Q: What does r2SCAN give for Zr<sub>4</sub>In<sub>2</sub>BO in P-3m1, #164?
A: The volumetric mass density is 6.907 g cm⁻³, the mean distance to the closest neighbouring atom is 2.523 Å, the length of lattice vector a is 3.424 Å, the c-axis length is 14.72 Å and the ⟨d⟩ from the O site to its 6 NNs is 2.295 Å.

Q: What does optB88-vdW give for ordered HfRhAs<sub>0.5</sub>P<sub>0.5</sub> in P-4m2, #115?
A: The C<sub>13</sub> is 131.4 GPa, the C<sub>33</sub> is 209.0 GPa, the C<sub>44</sub> is 67.17 GPa, the ν<sub>VRH</sub> is 0.346, the aggregate compressional wave velocity V<sub>P</sub> is 4.750 km/s and the transverse elastic wave velocity in the polycrystal is 2.304 km/s.

Task: estimate the HSE06 result for In3GaAs3P in R3m.
Answer: calculated direct gap E<sub>g</sub>,dir 0.411 eV

Task: estimate the Hartree-Fock result for c-Zr3N4 in I-43d (+2% biaxial strain in the (001) plane).
Answer: volume 12 Å^3/atom
Measurements on unstrained Zr3N4 (I-43d) find a volume of 10.94 Å³/atom (diffraction).